First-principles data

According to r2SCAN meta-GGA, orthorhombic Co<sub>6</sub>Ge<sub>3</sub>TiZr<sub>2</sub> in Immm has a magnetic moment of 0.50 μ_B/atom. At the BLYP level, D019 Fe<sub>3</sub>Sn (uniaxial strain ε = -0.5% along [1-100]) shows a magnetic moment of 1.77 μ_B/atom. As measured, Fe3Sn (P63/mmc) has a net moment of 1.7 μB/atom (at 2 K, by SQUID magnetometry, on a single crystal). At the WC level, Co5In3 in Im-3m shows a magnetic moment of 0.67 μ_B/atom. At the DFT (PBEsol) level, orthorhombic CoNi<sub>4</sub>Pd in Cmmm ((001)-plane biaxial strain: +0.75%) shows a magnetic moment of 0.79 μ_B/atom.